DFT results

When ZrHf₂ (space group P-3m1) (at a pressure of 1 GPa) is calculated with PET-OMAD-S (machine-learned potential), the atomic volume is 21.7 Å³ per atom.
We ran rev-vdW-DF2 on Ge₂As₂Te₅ (space group P-3m1) (uniaxially strained by +3% along [11-20]) and found that its calculated E_g^dir is 0.300 eV.
When AuLi₂KO₂ (space group P1) is calculated with PBE (remark: doubtful), the hole effective mass (harmonic mean over directions) is 4.591 m_0.
When tetragonal Ni₂BaAs₂ (at a pressure of 4 GPa) is calculated with PBEsol, the atomic volume is 18.5 Å³ per atom.
When VMnCdO₄ (space group Cmcm) is calculated with r2SCAN, the max. atomic spin moment m_s is 4.400 μ_B.
When zinc-blende SiSn (uniaxially strained by -1% along [111]) is calculated with GFN1-xTB (tight binding), the atomic volume is 27.3 Å³ per atom.
When AlAg (space group P-6m2) (-0.8% (0001) biaxial strain) is calculated with PW91, the DOS within ~0.2 eV of E_F is 0.259 states/eV per atom, the average Fermi velocity is 10.16 10⁵ m/s, the ΔE vs. the undeformed cell is 0.544 meV/atom and the avg. in-plane stress (+ = tension) is -0.914 GPa.
When Ruddlesden-Popper dibarium stannate (space group I4/mmm) is calculated with PBEsol, the calculated E_g^dir is 3.127 eV.
When VCl₂ (vanadous chloride) (space group C2/m) (+2.25% (001) biaxial strain) is calculated with PBE+D3(BJ), the length of lattice vector a is 5.960 Å, the lattice parameter b is 3.663 Å, the c is 5.689 Å, the theoretical density is 3.260 g/cc, the mean nearest-neighbour (NN) spacing is 2.461 Å and the min. V–1NN distance is 2.461 Å. As measured, unstrained VCl2 (P-3m1) has a density of 3.09 g/cm³ (293 K).
When In2Ga5AlN8 (space group P3m1) (-1.6% biaxial strain in the (0001) plane) is calculated with PBE, the length of lattice vector a is 3.238 Å, the c is 21.76 Å, the theoretical density is 6.028 g/cc, the mean nearest-neighbour (NN) spacing is 1.968 Å, the min. Al–1NN distance is 1.875 Å and the distance from aluminum to the furthest atom in its first coordination sphere is 1.956 Å.
We ran r2SCAN on CrF2 (space group P21/c) (+2.25% uniaxial strain along [100], other dimensions held) (remark: doubtful) and found that its hole effective mass (harmonic mean over directions) is 5.410 m_0.
When RbAsF6 (space group R-3) is calculated with PBE+D3(BJ), the atomic volume is 16.5 Å³ per atom.
We ran SCAN on Nb2CN (space group P4/mmm) and found that its DOS within ~0.2 eV of E_F is 0.438 states/eV per atom and its average Fermi velocity is 7.929 10⁵ m/s.
We ran PBE on antiperovskite GaMn₃C (space group Pm-3m) (spin polarization neglected) and found that its length of lattice vector a is 3.781 Å, its theoretical density is 7.574 g/cc and its mean nearest-neighbour (NN) spacing is 2.047 Å. Experimentally, GaMn3C (Pm-3m) has a = 3.891 Å (polycrystal, X-ray diffraction).
When double perovskite InAgCs₂F₆ is calculated with r2SCAN, the calculated E_g^dir is 2.757 eV.
When Cd₂MgSeTe₂ (space group P3m1) is calculated with LDA, the conduction-band effective mass is 0.08 m_0.